First-principles data

Q: What does revTPSS give for FeAl in P4/mmm?
A: The largest atomic moment is 1.14 μB, the magnetisation is 0.00 T, the size of the spin polarisation at Fermi level is 0.00 % and the lead of parallel spins over the best other order is -7 meV per magnetic atom.
Measurements on FeAl (Pm-3m) find an ordered moment of 0 μB (for Fe).